{"compound": "MnRhNiAl", "space_group": "Pmmm", "method": "SevenNet-0 (machine-learned potential)", "remark": "doubtful: it relaxed to a cell whose proportions differ from the given one's by over 8%", "volume [Å3/atom]": 13.3}
{"compound": "RhRu", "space_group": "No. 51", "method": "r2SCAN", "volume [Å3/atom]": 13.6}
{"compound": "TaLi3SSe3", "space_group": "No. 160", "method": "r2SCAN", "volume [Å3/atom]": 30.3}
{"compound": "alpha-MnMoO4-type CrVO4", "space_group": "C2/m", "system": "at 4.5 GPa", "method": "r2SCAN", "volume [Å3/atom]": 11.5, "observed": "CrVO4 (C2/m) at ambient pressure: volume 11.66 Å³/atom (293 K, diffraction)"}
{"compound": "Sn3Se4Te2", "space_group": "No. 156", "system": "P = 3 GPa", "method": "r2SCAN+D3(BJ)", "volume [Å3/atom]": 26.2}
{"compound": "Al4InP4Sb", "space_group": "No. 160", "system": "+2% isotropic strain within the (0001) plane", "method": "PET-OMAD-S (machine-learned potential)", "volume [Å3/atom]": 23.6}
{"compound": "PbPdS4", "space_group": "No. 10", "method": "LDA", "volume [Å3/atom]": 18.5}
{"compound": "Br", "space_group": "No. 87", "method": "PBEsol+D3(BJ)", "volume [Å3/atom]": 32.0, "observed": "Br (Cmce): volume 32.57 Å³/atom (123 K, diffraction)"}
{"compound": "AlCu6Ti5", "space_group": "No. 71", "system": "-0.8% isotropic strain within the (010) plane", "method": "PBEsol", "volume [Å3/atom]": 13.7}
{"compound": "RhTa5", "space_group": "No. 65", "system": "+2% [100] uniaxial strain", "method": "HSE03", "volume [Å3/atom]": 17.3}
{"compound": "Ga2Al4FeSc2", "space_group": "No. 139", "method": "PBEsol", "volume [Å3/atom]": 16.9}
{"compound": "ScYSe", "space_group": "No. 129", "system": "+0.8% isotropic strain within the (001) plane", "method": "MACE-MPA-0 (machine-learned potential)", "volume [Å3/atom]": 22.3}
{"compound": "ZrTi3O8", "space_group": "Pm", "system": "+2.4% uniaxial strain along [010]", "method": "PET-MAD-S 1.6 (machine-learned potential)", "volume [Å3/atom]": 12.3}
{"compound": "CsCl-type AlIr", "method": "LDA", "volume [Å3/atom]": 13.1}
{"compound": "SnMgLi2S4", "space_group": "No. 7", "method": "MACE-MPA-0 (machine-learned potential)", "volume [Å3/atom]": 22.8}
{"compound": "Sn3AlY12", "space_group": "No. 123", "method": "r2SCAN", "volume [Å3/atom]": 28.0}
{"compound": "Al4GaFe7", "space_group": "No. 164", "method": "MACE-MPA-0 (machine-learned potential)", "volume [Å3/atom]": 12.4}
{"compound": "PtCo5MoTa", "space_group": "No. 123", "method": "r2SCAN", "volume [Å3/atom]": 12.2}
{"compound": "Cu2Pd3", "space_group": "No. 166", "method": "EAM (force field)", "volume [Å3/atom]": 13.8}
{"compound": "CaGe4O9", "space_group": "C2", "system": "+0.5% biaxial strain in the (010) plane", "method": "r2SCAN", "volume [Å3/atom]": 12.2}
{"compound": "BeHgZn2Se4", "space_group": "R3m", "system": "+3% uniaxial strain along [0001]", "method": "PBEsol", "volume [Å3/atom]": 22.8}
{"compound": "W2VSnS8", "space_group": "Imm2", "method": "HSE06+D3(BJ)", "volume [Å3/atom]": 17.8}
{"compound": "Ga2Au2C3", "space_group": "No. 160", "method": "AM05", "volume [Å3/atom]": 14.0}
{"compound": "Pb5Ba", "space_group": "No. 191", "method": "rev-vdW-DF2", "volume [Å3/atom]": 34.7}
{"compound": "CdSnTeSe", "space_group": "No. 123", "method": "OFR2", "volume [Å3/atom]": 26.7}
{"compound": "C2H4O2SSe", "space_group": "No. 7", "system": "P = 3 GPa", "method": "r2SCAN+D3(BJ)", "volume [Å3/atom]": 10.1, "observed": "C2H4O2SSe (Pc) at ambient pressure: volume 11.87 Å³/atom (173 K, diffraction)"}
{"compound": "NiAu2", "space_group": "C2/m", "system": "at 8 GPa", "method": "EAM (force field)", "volume [Å3/atom]": 14.4}
{"compound": "NbTa2Se4", "space_group": "No. 6", "method": "r2SCAN", "volume [Å3/atom]": 21.9}
{"compound": "Y4CoCuS2", "space_group": "Amm2", "system": "-3% biaxial strain in the (001) plane", "method": "r2SCAN", "volume [Å3/atom]": 20.3}
{"compound": "CuMoO4-III", "space_group": "P-1", "system": "+1% biaxial strain in the (001) plane", "method": "MACE-MPA-0 (machine-learned potential)", "volume [Å3/atom]": 11.9, "observed": "unstrained CuMoO4 (P-1): volume 11.13 Å³/atom (diffraction)"}
{"compound": "ReMoSe4", "space_group": "Cmmm", "method": "PET-OMat-S (machine-learned potential)", "remark": "doubtful: it relaxed to a cell whose proportions differ from the given one's by over 8%", "volume [Å3/atom]": 21.9}
{"compound": "CaCuCl6", "space_group": "R-3", "method": "PBEsol", "volume [Å3/atom]": 22.4}